compound & symmetry & method & V/N [Å³ per atom] & expt. \\
\hline
Pm3Er & P63/mmc & r2SCAN & 34 & - \\
half-Heusler SnAuMg & - & r2SCAN & 22 & volume 21.95 Å³/atom (diffraction) \\
CdSb2 & P-3m1 & r²SCAN+rVV10 & 28 & - \\
SnNaP & P6_3mc & HSE06+D3 & 24 & - \\